1. FeNb2 (I4/mcm), Mn substitutional on Fe (MnFe), substituted fraction x = 1/8: r2SCAN lattice constant a 6.003 Å, lattice constant c 5.189 Å, mean distance from the doped site to its 10 nearest neighbours 2.600 Å, change in volume per atom 0.265 %
2. FeSeS (P21/c), Sb substitutional on S (SbS), substituted fraction x = 1/8: WC (remark: doubtful: the moment doesn't fit the electron count, so bands are partly filled on this k-mesh) net spin moment of the cell 0.847 μB, largest spin moment on one atom 0.417 μB
3. SrCaCuSb (I-4m2): HSE12s (remark: doubtful: it includes the strain energy of another functional's geometry) energy of mixing from Sr2CuSb and Ca2CuSb in the Fm-3m structure 11.85 meV/atom
4. CuSc4Te (P21/m): HISS density of states within about 0.4 eV of the Fermi level 0.596 states/eV per atom
5. SrMg2Pt (Cmcm), (001) surface, 4.1 Å film: HSE06 (remark: doubtful: it includes the strain energy of another functional's geometry) surface energy 0.7 J/m²
6. Cu5Pt5Y2 (Pmmm), neutral Pt monovacancy (VPt) (next to 4 Cu, 5 Pt and 3 Y), vs. pure elements, 24 atoms/cell: r²SCAN+SOC (remark: doubtful: it includes the strain energy of another functional's geometry) defect formation energy 1.5 eV
7. VNb2S6 (P-31m): r²SCAN+D3(BJ) energy of formation -1.2 eV per atom
8. InSc5N6 (Pmmm), neutral N self-interstitial (N_i), 48-atom simulation cell: LDA net spin moment of the cell 1 μB, largest spin moment on one atom 0.307 μB
9. CoZrSi (P21/m), (010) slab, 3.8 Å thick film: HSE06 (remark: doubtful: it includes the strain energy of another functional's geometry) surface energy 2.4 J/m²
10. VPO5, neutral V vacancy in a sheet, 28-atom cell: HSE12s (remark: doubtful) ionization potential 8.8 eV
11. zirconium(IV) selenide (P63mc), sheet, 3 layers thick: r²SCAN+rVV10 hole mass (harmonic mean over directions) 0.203 m_e
12. Sn3Ge2C3 (R3m): PBEsol energy of formation 0.8 eV per atom
13. AlCo3Mn2 (Cmmm): r2SCAN density of states within about 0.2 eV of the Fermi level 0.424 states/eV per atom, spin polarisation near the Fermi level 59.77 %, largest spin moment on one atom 3.007 μB
14. Hf2NbGe (P4/mmm), neutral Hf-on-Ge antisite, 32-atom cell: AM05 density of states within about 0.4 eV of the Fermi level 0.798 states/eV per atom
15. PtSnS3Te (Cm), neutral Te on the Sn site (TeSn) (site 2 of 2), vs. pure elements, 24 atoms/cell: r2SCAN (remark: doubtful: it includes the strain energy of another functional's geometry) defect formation energy 1.9 eV
16. In12Os3Fe (Amm2): AM05 (remark: doubtful: the gap is so narrow that the bands may be inverted) hole mass (harmonic mean over directions) 0.557 m_e
17. Al2Ga5As6Sb (Cm), neutral Sb on the As site (SbAs) (site 6 of 6), vs. pure elements, 42 atoms/cell: MACE-MPA-0 (machine-learned potential) defect formation energy 0.5 eV
18. RhSrKH6 (F-43m): HISS calculated band gap 4.9 eV
19. RuCs4O4 (I4/m), S substitutional on O (SO), substituted fraction x = 1/16: Hartree-Fock (remark: not the ground state) net spin moment of the cell 8 μB, largest spin moment on one atom 2.149 μB
20. ZnPd4Ba2As3 (P-4m2): PBEsol density of states within about 0.4 eV of the Fermi level 0.485 states/eV per atom
21. cadmium(II) chloride (R-3m), sheet, layer count 1: LDA calculated smallest direct gap 3.719 eV [measured: bulk CdCl2 (R-3m): band gap = 6.4 eV (single crystal, near-normal-incidence reflectance)]
22. Cu6Zn3Sn3S8Se4 (Cm), Ga substituting for Zn (site 1 of 3), 1 in 6: PET-OMat-S (machine-learned potential) substitution energy 0.5 eV
23. Bi2SnY4 (I-42d), In substitutional on Sn (InSn), substituted fraction x = 1/4: PBEsol substitution energy 0.8 eV
24. ZnNiCu2Te4 (I-42m), Ag substitutional on Cu (AgCu), substituted fraction x = 1/8: r2SCAN density of states within about 0.4 eV of the Fermi level 0.684 states/eV per atom